Hg3Ta2O2F8 (C2/m, #12) by DFT-HSE06 => computed E_g^dir 3.15 eV
Na2WO4 (sodium tungstate) (C2/c, #15) by DFT-HSE06 => computed E_g^dir 5.55 eV
TaNbO5 (Cm, #8) by PBE+D3 => computed E_g^dir 2.95 eV
Ca4BiO(BO3)3 (Cm, #8) by DFT-HSE06 => computed E_g^dir 4.83 eV
Cd4B6O12S (I-43m) by DFT-HSE06 => computed E_g^dir 5.10 eV
CsHgScTe3 (Cmcm, #63) by DFT-HSE06 => computed E_g^dir 1.51 eV
elpasolite Cs2NaYBr6 (Fm-3m, #225) by DFT-HSE06 => computed E_g^dir 5.45 eV
NaLiV2O6 (C2/c, #15) by DFT-HSE06 => computed E_g^dir 4.79 eV
Zn3SCl4 (I-4m2, #119) by DFT-HSE06 => computed E_g^dir 4.57 eV
Ba4CaO5 (I4, #79) by DFT-HSE06 => computed E_g^dir 3.60 eV
hexagonal antiperovskite Ba3SbN by DFT-HSE06 => computed E_g^dir 1.48 eV
LiScS2 (P-3m1, #164) by DFT-HSE06 => computed E_g^dir 3.50 eV
SrInAsO (P3m1, #156) by DFT-r2SCAN => computed E_g^dir 1.31 eV
TlAu(CN)4 (C2/m, #12) by DFT-HSE06 => computed E_g^dir 5.26 eV
RbLaTi2O6 (Amm2, #38) by DFT-HSE06 => computed E_g^dir 3.98 eV
Cd2ScAsO6 (R-3, #148) by DFT-HSE06 => computed E_g^dir 3.82 eV, ρ_calc 6.63 g/cm³, formation energy with respect to competing phases 80 meV per atom
Cs2YInBr6 (P21/c, #14) by DFT-HSE06 => computed E_g^dir 3.79 eV
Nb2O5 (niobium(V) oxide) (C2, #5) by DFT-HSE06 => computed E_g^dir 3.90 eV [measured: Nb2O5 (orthorhombic T-phase, Pbam): band gap = 3.42 eV (powder, UV-vis spectroscopy)]
Sr3UO6 (R3) by DFT-HSE06 => computed E_g^dir 4.20 eV
K2Pb2O3 (I213, #199) by DFT-HSE06 => computed E_g^dir 2.45 eV
cubic perovskite CsMgCl3 (Pm-3m) by DFT-HSE06 => computed E_g^dir 5.73 eV [measured: CsMgCl3 (P63/mmc): band gap = 8.5 eV]
Zn7Ga2H2Te9 (Amm2, #38) by DFT-r2SCAN => computed E_g^dir 1.99 eV
Sr2ZnTeO6 (Fm-3m, #225) by DFT-HSE06 => computed E_g^dir 3.32 eV, ρ_calc 6.13 g/cm³, formation energy with respect to competing phases 38 meV per atom [measured: Sr2ZnTeO6 (C2/m): band gap = 4.14 eV (powder, 298 K, diffuse reflectance)]
Cs2NaInCl6 (cesium sodium indium chloride) (Fm-3m, #225) by DFT-HSE06 => computed E_g^dir 4.58 eV [measured: optical gap = 4.9 eV (powder, UV-vis absorption)]